formula & space group & case & theory & volume [Å³ per atom] & lab value \\
\hline
trigonal Mg4 Se1 Te3 & P3m1 & (0001) biaxial strain, ε = -0.5% & PW91 & 32.8 & - \\
orthorhombic Cd1 Hg1 S1 Te1 & Pmm2 & (001) biaxial strain, ε = -0.5% & Stillinger-Weber (force field) & 28.9 & - \\
rhombohedral Ge5 Si4 Sn1 & R3m & - & DFT (PBE) & 23.5 & - \\
tetragonal Au4 K1 La1 O8 & I-4 & (001) biaxial strain, ε = -1% & SevenNet-0 (machine-learned potential) & 14.8 & - \\
trigonal Mo1 S3 Te1 W1 & P3m1 & (0001) biaxial strain, ε = +3% & DFT (LDA) & 19.4 & - \\
Sr6Cr5O15 & C2 & - & PBE+U & 13.6 & - \\
Sn2ZnSe3 & I4/mmm & - & SevenNet-0 (machine-learned potential) & 25.5 & - \\
TaGe & F-43m & - & PET-OMat-S (machine-learned potential) & 24.9 & - \\
orthorhombic Mo1 Nb1 Si4 & Cmmm & - & PET-OMat-S (machine-learned potential) & 14.2 & - \\
trigonal Al3 As2 P1 & P3m1 & (0001) biaxial strain, ε = +1.2% & PBE+D3(BJ) & 22.3 & - \\
wurtzite gallium arsenide & - & (10-10) biaxial strain, ε = -2% & GFN1-xTB (tight binding) & 23.4 & unstrained GaAs (F-43m): volume 22.59 Å³/atom (diffraction) \\
orthorhombic Al1 As1 In1 Sb1 & Pmm2 & (001) biaxial strain, ε = +1.2% & PET-MAD-S 1.6 (machine-learned potential) & 29.0 & - \\